Simulation summary

wurtzite GaN with Gd on 16.7% of the cation sites, (0001) film at +1% biaxial strain, one quasi-random Ga40Gd8N48 cell by DFT (PBEsol) (remark: not checked against measurements) → a-axis lattice constant 3.326 angstrom, c lattice parameter 5.229 angstrom
layered hexagonal (held flat) AlN with Er on 25% of the cation sites, stress-free, one quasi-random Al36Er12N48 cell by r²SCAN+rVV10 (remark: not checked against measurements) → a-axis lattice constant 3.446 angstrom, c lattice parameter 4.444 angstrom
Zn/Ta co-doped rocksalt AlN with 4.17% Zn and 2.08% Ta on the cation sites, fully relaxed Al45Zn2TaN48 supercell, one special quasi-random structure by DFT (PBEsol) (remark: not checked against measurements) → a-axis lattice constant 4.070 angstrom
ZB GaN containing 12.5% calcium and 12.5% silicon (cation basis), fully relaxed Ga36Ca6Si6N48 supercell, one special quasi-random structure by r²SCAN+rVV10 (remark: not checked against measurements) → a-axis lattice constant 4.534 angstrom
Pca2₁ ZrO2 with 12.5% Al on cation sites, compensated by vacancies on 3.12% of O sites, fully relaxed Zr28Al4O62 supercell, one special quasi-random structure by DFT (LDA) (remark: not checked against measurements; the polar phase is strongly distorted) → a-axis lattice constant 5.170 angstrom, b-axis lattice constant 4.984 angstrom, c lattice parameter 5.010 angstrom
Be4B (P4/nmm) by DFT (r2SCAN) → cell parameter a 3.349 angstrom, unit-cell parameter c 6.999 angstrom [experiment: a = 3.369, c = 7.05 Å (diffraction)]
Ca and Sn co-doped wurtzite AlN (8.33% and 8.33% of cation sites, respectively), fully relaxed Al40Ca4Sn4N48 supercell, one special quasi-random structure by DFT (LDA) (remark: not checked against measurements) → a-axis lattice constant 3.172 angstrom, c lattice parameter 5.055 angstrom
In2PdSr (Cmcm), a < c < b by DFT (r2SCAN) → cell parameter a 4.548 angstrom, cell length b 10.945 angstrom, unit-cell parameter c 7.941 angstrom [experiment: a = 4.535, b = 10.798, c = 7.904 Å (powder, X-ray diffraction, on the paper's own axes)]